Formula & Symmetry & System & Theory & Remark & Result & observed \\
\hline
Zn4SSeTe2 & R3m & I substituting for Se (site 2 of 2), 1 in 6 & optPBE-vdW & - & computed maximum bandgap in the neighbourhood of the Fermi energy 0.421 eV; computed occupied-unoccupied gap 0.000 eV & - \\
Hf$_3$Pd$_4$Bi$_2$Sb$_2$ & #42 & neutral hafnium interstitial (Hf$_{\mathrm{i}}$), simulation box of 33 atoms & TM & - & computed maximum bandgap in the neighbourhood of the Fermi energy 0.242 eV; computed occupied-unoccupied gap 0.000 eV & - \\
TiSiO$_4$ & #216 & gallium dopant on a silicon site (GaSi), 1 in every 4 substituted & r2SCAN & - & computed maximum bandgap in the neighbourhood of the Fermi energy 4.627 eV; computed occupied-unoccupied gap 0.000 eV & - \\
Cd$_5$STe$_4$ & #119 & neutral tellurium interstitial (Te$_{\mathrm{i}}$), simulation box of 30 atoms & DD-r2SCANH & - & computed maximum bandgap in the neighbourhood of the Fermi energy 1.486 eV; computed occupied-unoccupied gap 1.486 eV & - \\
WMoVSe$_6$ & - & sheet & HSEsol & doubtful: the k-mesh, or the interpolation on it, may be too coarse & computed maximum bandgap in the neighbourhood of the Fermi energy 0.987 eV; computed occupied-unoccupied gap 0.987 eV & - \\
β-Lu$_2$Si$_2$O$_7$ & - & tin dopant on a silicon site (SnSi), 1 in every 6 substituted & HSE06 & - & computed maximum bandgap in the neighbourhood of the Fermi energy 6.024 eV; computed occupied-unoccupied gap 6.024 eV & undoped Lu2Si2O7 (C2/m): optical gap 7.15 eV (10 K, exciton peak in synchrotron VUV luminescence excitation) \\
SnSiGe2 & C222 & neutral Sn-on-Ge antisite (site 1 of 2), 24-atom cell & HSE06 & - & computed maximum bandgap in the neighbourhood of the Fermi energy 0.798 eV; computed occupied-unoccupied gap 0.798 eV & - \\
Ga3AlPAs3 & Pc & neutral As vacancy (next to 2 Al and 2 Ga), 32-atom cell & HSE06 & - & computed maximum bandgap in the neighbourhood of the Fermi energy 0.240 eV; computed occupied-unoccupied gap 0.000 eV & - \\
Cu$_2$GeSSe$_2$ & #8 & phosphorus dopant on a sulfur site (PS), 1 in every 6 substituted & r2SCAN+D3(BJ) & - & computed maximum bandgap in the neighbourhood of the Fermi energy 0.311 eV; computed occupied-unoccupied gap 0.000 eV & - \\
TeSe$_2$ & - & chlorine dopant on a selenium site (ClSe) in a sheet, 1 in every 24 substituted & r2SCAN+rVV10 & - & computed maximum bandgap in the neighbourhood of the Fermi energy 0.628 eV; computed occupied-unoccupied gap 0.000 eV & - \\
Cu$_3$VSe$_2$Te$_2$ & #35 & neutral vanadium-on-tellurium antisite defect, simulation box of 32 atoms & r2SCAN50 & doubtful: the cells may be in different spin or electronic states, so their differences needn't come from the stated change & computed maximum bandgap in the neighbourhood of the Fermi energy 1.673 eV; computed occupied-unoccupied gap 1.673 eV & - \\
chalcopyrite-type CuPN$_2$ & - & iron dopant on a phosphorus site (FeP), 1 in every 8 substituted & r2SCANh & - & computed maximum bandgap in the neighbourhood of the Fermi energy 1.358 eV; computed occupied-unoccupied gap 0.000 eV; net spin magnetisation per cell 3 μB; maximum local spin moment 3.592 μB & - \\
In$_7$AlP$_8$ & #42 & neutral oxygen interstitial defect (O$_{\mathrm{i}}$), simulation box of 32 atoms & DSH & - & computed maximum bandgap in the neighbourhood of the Fermi energy 1.833 eV; computed occupied-unoccupied gap 1.833 eV & - \\
HgSbTeI & #8 & aluminum dopant on a mercury site (AlHg), 1 in every 6 substituted & HSE06 & - & computed maximum bandgap in the neighbourhood of the Fermi energy 0.368 eV; computed occupied-unoccupied gap 0.000 eV & - \\
CaY$_2$SnO$_6$ & #146 & - & HISS & - & computed maximum bandgap in the neighbourhood of the Fermi energy 6.398 eV; computed occupied-unoccupied gap 6.398 eV & - \\
KNa$_2$P & #59 & - & PBEsol0 & - & computed maximum bandgap in the neighbourhood of the Fermi energy 1.440 eV; computed occupied-unoccupied gap 1.440 eV & - \\
ZnSnSb$_2$ & #122 & germanium dopant on a tin site (GeSn), 1 in every 10 substituted & HSE06 & - & computed maximum bandgap in the neighbourhood of the Fermi energy 0.568 eV; computed occupied-unoccupied gap 0.568 eV & undoped ZnSnSb2 (chalcopyrite, I-42d): band gap 0.4 eV \\
chalcopyrite CdGeAs$_2$ & #122 & silicon dopant on a germanium site (SiGe), 1 in every 8 substituted & HSE06 & - & computed maximum bandgap in the neighbourhood of the Fermi energy 0.558 eV; computed occupied-unoccupied gap 0.558 eV & undoped CdGeAs2 (chalcopyrite, I-42d): band gap 0.55 eV \\
SrCaGa$_4$O$_8$ & #44 & - & PBEsol+D3(BJ) & - & computed maximum bandgap in the neighbourhood of the Fermi energy 3.072 eV; computed occupied-unoccupied gap 3.072 eV & - \\
MgZrF$_6$ & #225 & vanadium dopant on a zirconium site, 1 in every 4 substituted & HSE06 & doubtful & computed maximum bandgap in the neighbourhood of the Fermi energy 3.478 eV & - \\
Zn$_6$S$_3$SeTe$_2$ & #8 & neutral missing zinc atom (VZn) (site 6 of 6), simulation box of 24 atoms & HSE06 & - & computed maximum bandgap in the neighbourhood of the Fermi energy 1.936 eV; computed occupied-unoccupied gap 0.000 eV & - \\
CdInGaSe$_2$Te$_2$ & #5 & - & LDA & - & computed maximum bandgap in the neighbourhood of the Fermi energy 0.835 eV; computed occupied-unoccupied gap 0.835 eV & - \\
CaPb$_2$SnTe$_4$ & #10 & neutral tin-on-tellurium antisite defect (SnTe) (next to 1 Ca, 3 Pb and 2 Sn), simulation box of 32 atoms & PBEsol & - & computed maximum bandgap in the neighbourhood of the Fermi energy 0.325 eV; computed occupied-unoccupied gap 0.000 eV & - \\
RbMnO$_2$ & #2 & - & DD-r2SCANH & not the ground state & computed maximum bandgap in the neighbourhood of the Fermi energy 4.214 eV; computed occupied-unoccupied gap 4.214 eV; maximum local spin moment 3.480 μB & - \\
CsLaTe$_2$ & #194 & neutral tellurium interstitial (Te$_{\mathrm{i}}$), simulation box of 32 atoms & B3PW91 & - & computed maximum bandgap in the neighbourhood of the Fermi energy 2.443 eV; computed occupied-unoccupied gap 2.443 eV & - \\
WO$_3$ & #129 & rhodium dopant on a tungsten site (RhW), 1 in every 8 substituted & HSE06 & doubtful: the cell isn't fully relaxed & computed maximum bandgap in the neighbourhood of the Fermi energy 0.772 eV; computed occupied-unoccupied gap 0.024 eV; net spin magnetisation per cell 3 μB; maximum local spin moment 0.935 μB & undoped WO3 (P21/c): band gap 2.7 eV \\
MgZn$_3$O$_4$ & #65 & cadmium dopant on a zinc site (CdZn) (site 2 of 2), 1 in every 12 substituted & RS-DDH & - & computed maximum bandgap in the neighbourhood of the Fermi energy 3.224 eV; computed occupied-unoccupied gap 3.224 eV & Mg0.25Zn0.75O (alloy, wurtzite, P63mc): band gap 3.8 eV (film, 300 K, optical absorption) \\
MgCd$_2$Zn$_3$Te$_6$ & #6 & chlorine dopant on a tellurium site (ClTe) (site 3 of 6), 1 in every 12 substituted & HSE06 & - & computed maximum bandgap in the neighbourhood of the Fermi energy 1.534 eV; computed occupied-unoccupied gap 0.000 eV & - \\
WMo$_3$S$_4$Se$_4$ & #187 & - & DD-RSH-CAM & - & computed maximum bandgap in the neighbourhood of the Fermi energy 1.379 eV; computed occupied-unoccupied gap 1.379 eV & - \\
CuPbF$_6$ & #2 & gold dopant on a copper site (AuCu), 1 in every 4 substituted & HSE06 & doubtful & computed maximum bandgap in the neighbourhood of the Fermi energy 2.142 eV; computed occupied-unoccupied gap 2.142 eV; maximum local spin moment 0.842 μB & - \\
Cs$_2$NaInH$_6$ & #225 & - & RS-DDH & - & computed maximum bandgap in the neighbourhood of the Fermi energy 3.091 eV; computed occupied-unoccupied gap 3.091 eV & - \\
Al$_7$P$_4$As$_3$ & #5 & selenium dopant on a phosphorus site (SeP) (site 2 of 2), 1 in every 8 substituted & HSE06 & - & computed maximum bandgap in the neighbourhood of the Fermi energy 2.129 eV; computed occupied-unoccupied gap 0.000 eV & - \\